Simulation summary

Sr₂IrGa₂ (C2/m, #12) was studied in HSE06, where its calculated energy gap equals 0.00 eV.
The (010) surface of La2NiAu2 (C2/m) (4.0 Å film) was studied in PBEsol, where its calculated energy gap equals 0.00 eV.
A (001)-oriented film of Tl₂ZrBr₆ (ca. 12 Å thick, in the ordered crystal's own setting) was studied in N12-SX, where its calculated energy gap equals 3.66 eV.
BaCa₃Zn₂N₂Sb₂ (Pm, #6) was studied in r²SCANh, where its calculated energy gap equals 0.97 eV.
Within r²SCAN+D3(BJ), ThNAt (P4/nmm, #129) is found to have a calculated energy gap of 2.94 eV.
Within rVV10, an isolated sheet of In₂PbF₄ (I4/mmm, #139) (number of layers: 4) is found to have a calculated energy gap of 1.47 eV.
Within r2SCAN, AgSnSiP₃ (P1, #1) is found to have a calculated energy gap of 0.00 eV.
The (101̄0) face of PdAu₃ (P6₃/mmc, #194) (t_film = 9.8 Å) was studied in HSE06, where its calculated energy gap equals 0.00 eV.
The (010) face of CoGa₂ (Fddd, #70) (t_film = 8.7 Å) was studied in HSE06, where its calculated energy gap equals 0.00 eV.
Within HSE06, IrCoNi2Al4 (I4mm) is found to have a calculated energy gap of 0.00 eV.
Within HSE06, the (100) face of Ta₄Al₅ (I4/mmm, #139) (t_film = 8.8 Å) is found to have a calculated energy gap of 0.00 eV.
Within HISS, the (110) face of Pb₃SnSe₃Te (P4mm, #99) (t_film = 15.7 Å) is found to have a calculated energy gap of 0.54 eV.
Within B1WC, CdHg₂Se₃ (Cc, #9) is found to have a calculated energy gap of 0.39 eV.
The (100) face of α-Sr₂VO₄ (I4/mmm, #139) (t_film = 5.7 Å) was studied in HSE12s, where its calculated energy gap equals 0.00 eV. Measurements on Sr2VO4 (I4/mmm) find a band gap of 0.2 eV (film, optical conductivity).
The (010) surface of MgCdSeTe (Cc) (4.4 Å film) was studied in r2SCAN, where its calculated energy gap equals 2.97 eV.
Within sX-LDA, an isolated sheet of CaBi₂O₄ (R3̄m, #166) (number of layers: 2) is found to have a calculated energy gap of 2.86 eV.
The (010) face of V₂TiO₅ (Cmcm, #63) (t_film = 9.6 Å) was studied in HSE06, where its calculated energy gap equals 2.10 eV.
An isolated sheet of HfTaS₃Se (Pm, #6) (number of layers: 2) was studied in HSEsol, where its calculated energy gap equals 0.00 eV.
Within HSE06, the (101) face of IrNi₅Zn₄ (P4/mmm, #123) (t_film = 7.8 Å) is found to have a calculated energy gap of 0.00 eV.
Rb5CuSb2 (R-3m) was studied in revM06, where its calculated energy gap equals 2.34 eV.
Within MS-B86bl, TiIrGe (Pnma, #62) is found to have a calculated energy gap of 0.00 eV. Experimentally, it has a band gap of 0 eV (a metal, no gap).
Ti₄N₃ (I4/mmm, #139) was studied in HISS, where its calculated energy gap equals 0.00 eV.
Within HSE12s, a (010)-oriented film of Ni₅Si (thickness of about 11 Å, with substitution of the outermost Ni by Cu) is found to have a calculated energy gap of 0.00 eV.
The (001) surface of C54 TiGe2 (Fddd) (4.4 Å film) was studied in r²SCAN+rVV10, where its calculated energy gap equals 0.00 eV. In experiments on bulk TiGe2 (Fddd), the band gap is 0 eV (metallic, no gap).
HgZnO2 (R-3m) was studied in HSE06, where its calculated energy gap equals 2.37 eV.
Within LDA, Y₃Cu₂Al (P4/mmm, #123) is found to have a calculated energy gap of 0.00 eV.
The (100) surface of Ni3B (I-4) (8.3 Å film) was studied in HSE06, where its calculated energy gap equals 0.00 eV. In experiments on bulk Ni3B (Pnma), the band gap is 0 eV (a metal, no gap).
The (010) face of SrS₃ (strontium trisulfide) (Aea2, #41) (t_film = 8.1 Å) was studied in HISS, where its calculated energy gap equals 3.05 eV.
Cs2ZnSnTe3Se (Cm) was studied in r2SCAN, where its calculated energy gap equals 1.32 eV.
Zn₇S₃Te₂Se₂ (Imm2, #44) was studied in HSE06, where its calculated energy gap equals 1.64 eV.
Within PBEsol, the (110) face of YScZnIn (F4̄3m, #216) (t_film = 7.5 Å) is found to have a calculated energy gap of 0.00 eV.
Within HSE06, the (110) face of VW₈ (I4/mmm, #139) (t_film = 13.3 Å) is found to have a calculated energy gap of 0.00 eV.